Calculated properties

We ran r2SCAN on orthorhombic NbTaO5 (space group Pnma) and found that its mean atomic volume is 18 Å³/atom.
We ran r²SCAN+U on rhombohedral Ta3TiCu3O11 (space group R-3c) and found that its mean atomic volume is 11 Å³/atom.
When monoclinic Ba31O31HBr (space group Cm) is calculated with PBE0, the mean atomic volume is 21 Å³/atom.
When YTc3B2 (space group P6/mmm) is calculated with r2SCAN, the mean atomic volume is 14 Å³/atom.
We ran r2SCAN on AgSc3S4Cl2 (space group P1) and found that its mean atomic volume is 23 Å³/atom.
We ran r2SCAN on monoclinic ZrTe2O6 (space group P21/c) and found that its mean atomic volume is 17 Å³/atom.
When monoclinic Ti3O3N2 (space group C2/c) is calculated with HSE06, the mean atomic volume is 11 Å³/atom.
When orthorhombic Mo2TaCrMg2Ba6O18 (space group Immm) is calculated with r²SCAN+U, the mean atomic volume is 13 Å³/atom.
We ran r2SCAN on rhombohedral Bi2YTm (space group R-3m) and found that its mean atomic volume is 31 Å³/atom.
When orthorhombic Al2PdOs3ZrHfBa (space group Pmmn) is calculated with PBEsol, the mean atomic volume is 19 Å³/atom.
When Ti7V2Sn2C8 (space group P-3m1) is calculated with r2SCAN, the mean atomic volume is 12 Å³/atom.
We ran HSE06+D3 on rhombohedral AlGaO3 (space group R-3) and found that its mean atomic volume is 9 Å³/atom.
When rhombohedral SrTl2Te2 (space group R-3m) is calculated with optB86b-vdW, the mean atomic volume is 36 Å³/atom.
When orthorhombic CdMgAs4 (space group P2221) is calculated with r2SCAN, the mean atomic volume is 25 Å³/atom.
We ran r2SCAN on trigonal Hf5ScLi13N12 (space group P31m) and found that its mean atomic volume is 10 Å³/atom.
When rhombohedral Ta4Hf8Sc4C15 (space group R-3m) is calculated with r2SCAN, the mean atomic volume is 13 Å³/atom.
When monoclinic Ni2Cs4Te5S (space group Pm) is calculated with r²SCAN+rVV10, the mean atomic volume is 36 Å³/atom.
When monoclinic Sc5Se6S2 (space group P21) is calculated with r2SCAN, the mean atomic volume is 24 Å³/atom.
Measurements on WS2 (R3m) find a volume of 17.74 Å³/atom (diffraction). When hexagonal WS2 (space group P-6m2) is calculated with HSE06+D3, the mean atomic volume is 18 Å³/atom.
In the lab, MoMgO4 (C2/m) shows a volume of 13.23 Å³/atom (293 K, diffraction). We ran r²SCAN+rVV10 on rhombohedral MoMgO4 (space group R-3) and found that its mean atomic volume is 14 Å³/atom.
We ran r2SCAN on trigonal Co11TiBa3As36 (space group P-3) and found that its mean atomic volume is 18 Å³/atom.
We ran r2SCAN on monoclinic Zr4BaN5 (space group C2/m) and found that its mean atomic volume is 15 Å³/atom.
We ran r²SCAN+rVV10 on trigonal Al2AgNaO4 (space group P-3m1) and found that its mean atomic volume is 10 Å³/atom.
When rhombohedral GaSb5 (space group R3m) (nonmagnetic calculation) is calculated with r²SCAN+rVV10, the mean atomic volume is 31 Å³/atom.
When rhombohedral Zr2CsAs3 (space group R-3m) is calculated with r2SCAN, the mean atomic volume is 26 Å³/atom.
When rhombohedral Hf3AsN3 (space group R3m) is calculated with r2SCAN, the mean atomic volume is 14 Å³/atom.
We ran r²SCAN+rVV10 on tetragonal Ga3In2Na5O10 (space group I-4) and found that its mean atomic volume is 14 Å³/atom.
We ran r2SCAN on Ni2ZnGe3 (space group C2221) and found that its mean atomic volume is 14 Å³/atom.
We ran rev-vdW-DF2 on trigonal MgSbTe2I (space group P321) and found that its mean atomic volume is 34 Å³/atom.
We ran HSE06 on AgScV2O7 (space group P21/c) and found that its mean atomic volume is 15 Å³/atom.
We ran r²SCAN+D4 on monoclinic Si3SbAs2 (space group C2/m) and found that its mean atomic volume is 25 Å³/atom.
When cubic ZnRhSb (space group Fm-3m) is calculated with r²SCAN+rVV10, the mean atomic volume is 18 Å³/atom.